Computed values

formula  space group  case  theory  remark  result  expt.
rock-salt MgSe  Fm-3m  neutral O interstitial, 32-atom cell  DFT-HSE06  -  calculated largest Eg near the Fermi energy 2.721 eV; calculated energy gap between occupied and unoccupied states 2.721 eV  undoped MgSe (zinc blende, F-43m): band gap 4.05 eV (300 K)
Zn2KBO3Cl2  R32  S atom occupying a Cl lattice site (S_Cl), 1 in 8  DFT-PBEsol  -  calculated largest Eg near the Fermi energy 3.217 eV; calculated energy gap between occupied and unoccupied states 0.000 eV  undoped Zn2KBO3Cl2 (R32): optical gap 6.42 eV (UV absorption edge)
Zn6S5Se  P3m1  -  HSE06@PBE  -  calculated largest Eg near the Fermi energy 2.739 eV; calculated energy gap between occupied and unoccupied states 2.739 eV  -
MoSSe  P-3m1  -  PBE+D3(BJ)  -  calculated largest Eg near the Fermi energy 0.574 eV; calculated energy gap between occupied and unoccupied states 0.574 eV  MoSSe (P3m1): optical gap 1.68 eV (film, 1 layer, photoluminescence)
ZrCd2O4  Fd-3m  -  SCAN  -  calculated largest Eg near the Fermi energy 2.531 eV; calculated energy gap between occupied and unoccupied states 2.531 eV  -
GaB4N3P2  R3m  -  HSE03  -  calculated largest Eg near the Fermi energy 0.667 eV; calculated energy gap between occupied and unoccupied states 0.667 eV  -
ZnMgSe2  P3m1  neutral Se vacancy (V_Se) (next to 1 Mg and 3 Zn), 36-atom cell  PBE0@PBE  -  calculated largest Eg near the Fermi energy 2.974 eV; calculated energy gap between occupied and unoccupied states 2.974 eV  -
KLaSiS4  P21/m  -  HSE06@PBE  -  calculated largest Eg near the Fermi energy 3.796 eV; calculated energy gap between occupied and unoccupied states 3.796 eV  -
ZrCs2Br3I3  R3m  neutral Cs vacancy (V_Cs) (site 2 of 2), 36-atom cell  PBE0  doubtful: the k-mesh, or the interpolation on it, may be too coarse  calculated largest Eg near the Fermi energy 2.798 eV  -
In4P2AsSb  Pmm2  neutral P-on-In antisite (next to 1 As, 2 P and 1 Sb), 32-atom cell  DFT-HSE06  -  calculated largest Eg near the Fermi energy 0.570 eV; calculated energy gap between occupied and unoccupied states 0.570 eV  -
Zn3CdS2Se2  Cm  under +2.4% of biaxial strain in the (11-20) plane (on the ordered crystal's own axes)  DFT-HSE06  -  calculated largest Eg near the Fermi energy 2.128 eV; calculated energy gap between occupied and unoccupied states 2.128 eV  -
ZnGeN2  R-3m  neutral N vacancy (V_N), 28-atom cell  DFT-PBEsol  -  calculated largest Eg near the Fermi energy 0.705 eV; calculated energy gap between occupied and unoccupied states 0.000 eV  undoped ZnGeN2 (Pna21): band gap 3.4 eV (photoluminescence)
α-TiNBr  -  S atom occupying a Br lattice site (S_Br), 25% S  revPBE  doubtful: the moment doesn't fit the electron count, so bands are partly filled on this k-mesh  calculated largest Eg near the Fermi energy 0.607 eV; calculated energy gap between occupied and unoccupied states 0.000 eV  -
thortveitite (Sc2Si2O7)  C2/m  -  DFT-PBEsol  -  calculated largest Eg near the Fermi energy 4.427 eV; calculated energy gap between occupied and unoccupied states 4.427 eV  -
Sb3GaSe4Te2  -  two-dimensional (2D) nanosheet  DFT-HSE06  -  calculated largest Eg near the Fermi energy 0.861 eV; calculated energy gap between occupied and unoccupied states 0.861 eV  -
BiSbSeTe2  P1  neutral Sb-on-Bi antisite (next to 4 Se and 2 Te), 30-atom cell  HSE06@PBE  -  calculated largest Eg near the Fermi energy 0.321 eV; calculated energy gap between occupied and unoccupied states 0.321 eV  -